Computed values

With r²SCAN, we obtain for Tb2CF2 [P-3m1, No. 164] an E_form of -2.71 eV atom⁻¹.
Calculations on NaLu2TaO4F4 [I-42m, No. 121] with HSE06 yield a calculated band gap E_g of 7.21 eV.
With r²SCAN, we obtain for Cs3Au3Bi2 [R-3m] a net magnetization of 0.00 Bohr magnetons per atom.
With r²SCAN, we obtain for YPt2Cu3 [Imm2, No. 44] a mean atomic volume of 15.8 Å³/atom.
With PBE, we obtain for CsPt2Ga [I-42d] a calculated density of 8.48 g cm⁻³, an E_hull (compound itself excluded from the hull) of 475 meV per atom, an E_coh of 3.53 eV atom⁻¹ and a DOS at the Fermi level of 0.04 per eV per atom.
With mBJ, we obtain for LuSF [P4/nmm, No. 129] a calculated TB-mBJ direct–fundamental bandgap difference ΔE_g of 0.00 eV.
With r²SCAN+U, we obtain for K2MgCrF6 [P4/mbm, No. 127] (remark: the magnetic order is undecided) a net magnetization of 0.40 Bohr magnetons per atom.
Calculations on Ba3RhI3 [I4_132, No. 214] with r²SCAN yield an E_form of -1.42 eV atom⁻¹.
Calculations on LiCrO2 [Fd-3m, No. 227] with r²SCAN+U yield an E_form of -2.41 eV atom⁻¹.
Calculations on CdZn4Te5 [R3m, No. 160] with r²SCAN yield a net magnetization of 0.00 Bohr magnetons per atom.
With r²SCAN+rVV10, we obtain for NaMgN [P4/nmm, No. 129] a calculated density of 2.53 g cm⁻³, an E_hull (compound itself excluded from the hull) of 81 meV per atom and an E_coh of 3.06 eV atom⁻¹.
Calculations on NaBaP [P-62m, No. 189] with PBE yield a calculated density of 3.69 g cm⁻³, an E_hull (compound itself excluded from the hull) of -76 meV per atom and an E_coh of 2.96 eV atom⁻¹.
Calculations on Fe6NiGa [Fm-3m, No. 225] with r²SCAN yield a calculated density of 8.09 g cm⁻³, an E_hull (compound itself excluded from the hull) of 72 meV per atom, an E_coh of 4.47 eV atom⁻¹ and a DOS at the Fermi level of 0.68 per eV per atom.
With r²SCAN+U, we obtain for GeVO4 [Pmmm] a mean atomic volume of 9.6 Å³/atom.
Calculations on EuRh2 [Fd-3m, No. 227] with r²SCAN yield a calculated density of 10.86 g cm⁻³, an E_hull (compound itself excluded from the hull) of -141 meV per atom, an E_coh of 4.86 eV atom⁻¹ and a DOS at the Fermi level of 1.74 per eV per atom.
With r²SCAN, we obtain for K2RuSbO6 [R3, No. 146] an E_form of -1.57 eV atom⁻¹.
With r²SCAN+U, we obtain for Na2MnO3 [Fddd, No. 70] a net magnetization of 0.00 Bohr magnetons per atom.
With r²SCAN, we obtain for Ta4Co5Si3 [C2/m, No. 12] a mean atomic volume of 12.6 Å³/atom.
Calculations on CsCl-type SnTe with HSEsol yield a calculated band gap E_g of 0.00 eV. Experimentally, SnTe (phase not stated) has a band gap of 0.3 eV (4 K, approximate).
Calculations on Li2BeF4 [Pmn21] with DD-r²SCANH yield an E_g^dir − E_g (DD-r2SCANH) of 0.00 eV.
Calculations on KFeSe2 [I-42d, No. 122] with r²SCAN+rVV10 yield a calculated density of 3.76 g cm⁻³, an E_hull (compound itself excluded from the hull) of 79 meV per atom and an E_coh of 3.64 eV atom⁻¹.
With r²SCAN, we obtain for Zr5BeGe3 [P63/mcm] a net magnetization of 0.00 Bohr magnetons per atom.
Calculations on NaNbS3 [R-3, No. 148] with r²SCAN+rVV10 yield an E_form of -1.17 eV atom⁻¹.
Calculations on La2GeI2 [R-3m, No. 166] with a fit to the RPA's screening (on r²SCAN's bands) yield a range-separation parameter μ of 1.13 Å⁻¹.
Calculations on Fe3AlO6 [Pna2_1, No. 33] with HSE06 yield a mean atomic volume of 10.2 Å³/atom.
Calculations on AgTaO3 [R-3, No. 148] with PBEsol yield a mean atomic volume of 13.3 Å³/atom. Measurements on AgTaO3 (R3c) find a volume of 12.10 Å³/atom (diffraction).
Calculations on Ta8CoTe [P4/nmm, No. 129] with r²SCAN+rVV10 yield an E_form of -0.07 eV atom⁻¹.
Calculations on Cs2BaTe2 [Ibam, No. 72] with r²SCAN+rVV10 yield an E_form of -1.45 eV atom⁻¹.
Calculations on cubic NiRh2O4 with PBE yield a net magnetization of 0.29 Bohr magnetons per atom.
Calculations on Li5CuSbAs [Pmma, No. 51] with GLLB-SC yield a calculated offset of the lowest direct bandgap above the fundamental bandgap with the GLLB-SC functional of 0.96 eV.
Calculations on KCrO2 [P6_3/mmc, No. 194] with r²SCAN yield a net magnetization of 0.00 Bohr magnetons per atom.
With r²SCAN+rVV10, we obtain for K2PdO2 [Immm, No. 71] a calculated minimum vertical gap between the valence and conduction bands of 2.01 eV.